{"compound": "SnTiMg4O8", "space_group": "#2", "system": "(001) biaxial strain, ε = -1.5%", "method": "HSE06", "theoretical smallest direct gap [eV]": 4.375}
{"compound": "SnPbSe2", "space_group": "#11", "system": "lattice fixed to that of PbSnS2", "method": "GW (G₀W₀@HSE06)", "theoretical smallest direct gap [eV]": 0.463}
{"compound": "zirconium dioxide", "space_group": "#62", "system": "under 3 GPa", "measured": "ZrO2 (monoclinic, P21/c) at ambient pressure: smallest direct gap = 5.3 eV (electron energy loss spectroscopy)", "method": "HSE06@PBE", "theoretical smallest direct gap [eV]": 6.229}
{"compound": "Rb2SCl4Br2", "space_group": "#139", "method": "RS-DDH", "theoretical smallest direct gap [eV]": 3.772}
{"compound": "K2UO4", "space_group": "I4/mmm", "system": "+2% biaxial strain in the (100) plane", "method": "DSH", "theoretical smallest direct gap [eV]": 6.269}
{"compound": "β-magnesium pyrovanadate", "system": "+0.5% uniaxial strain parallel to [010]", "method": "PBEsol", "theoretical smallest direct gap [eV]": 2.780}
{"compound": "H8TiN2F6", "space_group": "#164", "method": "r2SCAN+D3(BJ)", "theoretical smallest direct gap [eV]": 5.474}
{"compound": "tin monoxide", "space_group": "#31", "system": "(100) biaxial strain, ε = -1.5%", "measured": "unstrained SnO (P4/nmm): smallest direct gap = 2.27 eV", "method": "HSE06+D3(BJ)", "theoretical smallest direct gap [eV]": 2.438, "orientationally averaged effective hole mass (harmonic average) [m0]": 0.700}
{"compound": "Au2RbAs", "space_group": "#63", "method": "M06-HF", "theoretical smallest direct gap [eV]": 6.035}
{"compound": "C2H10N2OSe3W", "space_group": "#14", "system": "lattice fixed to that of C2H10N2OS3W", "method": "MN12-SX", "theoretical smallest direct gap [eV]": 2.824}
{"compound": "CHN", "space_group": "#107", "system": "under 4 GPa", "method": "HISS", "theoretical smallest direct gap [eV]": 8.440}
{"compound": "Hg5MgSeTe5", "space_group": "#156", "system": "-0.75% uniaxial strain parallel to [1-100]", "method": "HSE06", "theoretical smallest direct gap [eV]": 0.181}